Q: What does r2SCAN meta-GGA give for a Cd_Cu center in Cs5CuO2Te (P4/mmm, tetragonal) (sublattice concentration 1/4) (remark: doubtful: the moment doesn't fit the electron count, so bands are partly filled on this k-mesh)?
A: The theoretical widest gap near the Fermi level is 0.562 eV and the theoretical gap between filled and empty levels is 0.000 eV.

Q: What does M05-2X give for P substituting for Se (site 4 of 5) in Hf4S3Se5 (P3m1) (1 in 20) (remark: doubtful: a missing or small moment may come from starting with too little spin, or none)?
A: The theoretical widest gap near the Fermi level is 1.349 eV, the theoretical gap between filled and empty levels is 0.000 eV, the net spin moment of the cell is 0.000 μB and the largest spin moment on one atom is 0.000 μB.

Task: estimate the HSE06 hybrid DFT result for Fr2CdTe2 (Ibam, orthorhombic).
Answer: theoretical widest gap near the Fermi level 2.366 eV and theoretical gap between filled and empty levels 2.366 eV

Q: What does DSH give for a neutral V_Te center in CsLaSTe (R3m, rhombohedral) (28 atoms/cell) (remark: doubtful: a hybrid seldom loses a moment, so this one has probably kept a false state from its start)?
A: The theoretical widest gap near the Fermi level is 2.573 eV, the net spin moment of the cell is 0.000 μB and the largest spin moment on one atom is 0.001 μB.

Task: estimate the HSE06 hybrid DFT result for Ir at the Bi position in rhombohedral perovskite BiAlO3 (1 in 8).
Answer: theoretical widest gap near the Fermi level 3.570 eV and theoretical gap between filled and empty levels 3.570 eV

Task: estimate the HSEsol result for keatite (silica).
Answer: theoretical widest gap near the Fermi level 7.498 eV and theoretical gap between filled and empty levels 7.498 eV
Experiment gives SiO2 (quartz, P3121) a band gap of 9.0 eV (approximate).

Task: estimate the vdW-DF3-opt2 result for a 2D slab of B2S2O9.
Answer: theoretical widest gap near the Fermi level 6.911 eV and theoretical gap between filled and empty levels 6.911 eV

Q: What does HSE06 hybrid DFT give for a Ca_K center in β1-potassium hexafluorouranate(IV) (25% Ca doping)?
A: The theoretical widest gap near the Fermi level is 4.279 eV, the theoretical gap between filled and empty levels is 0.000 eV, the net spin moment of the cell is 5 μB and the largest spin moment on one atom is 2.148 μB.

Task: estimate the r2SCANh result for P substituting for O in KO2Cl (Cmcm) (12.5% P).
Answer: theoretical widest gap near the Fermi level 2.139 eV, theoretical gap between filled and empty levels 2.139 eV, net spin moment of the cell 1 μB and largest spin moment on one atom 0.354 μB

Q: What does HISS give for a neutral Ni-on-Pt antisite in a sheet of Pt3NiO8 (36-atom cell)?
A: The theoretical widest gap near the Fermi level is 2.664 eV and the theoretical gap between filled and empty levels is 2.664 eV.

Q: What does HSE06 hybrid DFT give for a neutral V_As center (site 1 of 4) in InGa6P3As4 (P1, triclinic) (28 atoms/cell)?
A: The theoretical widest gap near the Fermi level is 0.522 eV and the theoretical gap between filled and empty levels is 0.000 eV.

Q: What does DFT-LDA give for Zn10STe9 (P1, triclinic)?
A: The theoretical widest gap near the Fermi level is 0.645 eV and the theoretical gap between filled and empty levels is 0.645 eV.

Task: estimate the r2SCAN0 result for Bi substituting for S in Cd3STe2 (P3m1) (1 in 4).
Answer: theoretical widest gap near the Fermi level 1.235 eV, theoretical gap between filled and empty levels 1.235 eV, net spin moment of the cell 1 μB and largest spin moment on one atom 0.326 μB

Task: estimate the HSE06 hybrid DFT result for TlSe-type InGaTe2 (I4/mcm, tetragonal).
Answer: theoretical widest gap near the Fermi level 0.237 eV and theoretical gap between filled and empty levels 0.237 eV

Q: What does HSE06 hybrid DFT give for a Sr_Ba center (6-fold site) in β-barium orthotitanate (sublattice concentration 1/8)?
A: The theoretical widest gap near the Fermi level is 5.745 eV and the theoretical gap between filled and empty levels is 5.745 eV.

Q: What does GW (G0W0 from r2SCAN) give for Cd substituting for Sn in α-PbO2-type SnO2 (Pbcn) (1 in 8)?
A: The theoretical widest gap near the Fermi level is 1.335 eV and the theoretical gap between filled and empty levels is 0.817 eV.
When SnO2 (Pbcn) is measured, the band gap is 3.74 eV (film, optical transmission).

Q: What does HSE06 hybrid DFT give for a neutral S vacancy in FrAg3S2 (P-3m1) (36-atom cell)?
A: The theoretical widest gap near the Fermi level is 2.729 eV and the theoretical gap between filled and empty levels is 2.729 eV.

Q: What does HSE06 hybrid DFT give for a neutral As interstitial in Ga4P3As (Pm) (32-atom cell)?
A: The theoretical widest gap near the Fermi level is 0.420 eV, the theoretical gap between filled and empty levels is 0.420 eV, the net spin moment of the cell is 1 μB and the largest spin moment on one atom is 0.288 μB.
Measurements on GaP0.75As0.25 (alloy, F-43m) find a band gap of 2.12 eV (300 K, indirect, single-crystal epitaxial film, optical measurement).

Q: What does HISS give for a Re_Si center in orthorhombic silicon diselenide (Ibam, orthorhombic) (sublattice concentration 1/16)?
A: The theoretical widest gap near the Fermi level is 1.729 eV, the theoretical gap between filled and empty levels is 1.729 eV, the net spin moment of the cell is 1 μB and the largest spin moment on one atom is 0.649 μB.
Measurements on undoped SiSe2 (phase not stated) find a band gap of 2.4 eV.

Task: estimate the DD-PBE0 result for MgPt3O6 (Cmmm, orthorhombic).
Answer: theoretical widest gap near the Fermi level 0.892 eV and theoretical gap between filled and empty levels 0.892 eV

Q: What does HISS give for an Y_Sc center (site 2 of 2) in cubic scandia (sublattice concentration 1/16)?
A: The theoretical widest gap near the Fermi level is 6.670 eV and the theoretical gap between filled and empty levels is 6.670 eV.
Experimentally, undoped Sc2O3 (Ia-3) has a band gap of 6.0 eV (approximate).

Q: What does DFT-LDA give for HfZr2Pt4Sb4 (Fmm2, orthorhombic)?
A: The theoretical widest gap near the Fermi level is 0.768 eV and the theoretical gap between filled and empty levels is 0.768 eV.

Task: estimate the HSE06 hybrid DFT result for a Lu_In center (site 1 of 2) in c-indium(III) oxide (sublattice concentration 1/16).
Answer: theoretical widest gap near the Fermi level 2.757 eV and theoretical gap between filled and empty levels 2.757 eV
As measured, undoped In2O3 (Ia-3) has a band gap of 2.62 eV (single crystal, indirect forbidden, optical absorption).

Task: estimate the DFT (PBEsol) result for InGa7P8 (R3m, rhombohedral).
Answer: theoretical widest gap near the Fermi level 1.125 eV and theoretical gap between filled and empty levels 1.125 eV

Q: What does MS-B86bl give for a Sb_Ge center in Ba4GeTeI2 (P2/m, monoclinic) (sublattice concentration 1/4)?
A: The theoretical widest gap near the Fermi level is 0.259 eV and the theoretical gap between filled and empty levels is 0.000 eV.

Q: What does LC-ωPBE give for a neutral Ge_Si center (3-fold site) in Si8C7Ge (F-43m, cubic) (64 atoms/cell) (remark: doubtful)?
A: The theoretical widest gap near the Fermi level is 4.432 eV and the theoretical gap between filled and empty levels is 4.432 eV.

Q: What does revPBE0 give for a neutral In_Al center in In3AlP2Sb2 (Fmm2, orthorhombic) (32 atoms/cell)?
A: The theoretical widest gap near the Fermi level is 1.311 eV and the theoretical gap between filled and empty levels is 1.311 eV.

Q: What does r2SCAN+rVV10 give for Cu substituting for Fe in FeF2 (Pa-3) (1 in 16)?
A: The theoretical widest gap near the Fermi level is 0.931 eV and the theoretical gap between filled and empty levels is 0.000 eV.

Q: What does r2SCAN meta-GGA give for Sn2Ge3STe4 (Cm)?
A: The theoretical widest gap near the Fermi level is 0.573 eV and the theoretical gap between filled and empty levels is 0.573 eV.

Q: What does PBE0 give for a neutral H_i center in FePO4 (ferric phosphate) (P-1, triclinic) (36 atoms/cell)?
A: The theoretical widest gap near the Fermi level is 1.776 eV, the theoretical gap between filled and empty levels is 1.055 eV, the net spin moment of the cell is 1 μB and the largest spin moment on one atom is 4.118 μB.

Task: estimate the TASK result for InAlB2N4 (Pmm2, orthorhombic).
Answer: theoretical widest gap near the Fermi level 3.092 eV and theoretical gap between filled and empty levels 3.092 eV

Q: What does HSE06 hybrid DFT give for a Re_In center in orthorhombic lanthanum indate (Pnma, orthorhombic) (sublattice concentration 1/8)?
A: The theoretical widest gap near the Fermi level is 2.267 eV, the theoretical gap between filled and empty levels is 1.137 eV and the net spin moment of the cell is 2 μB.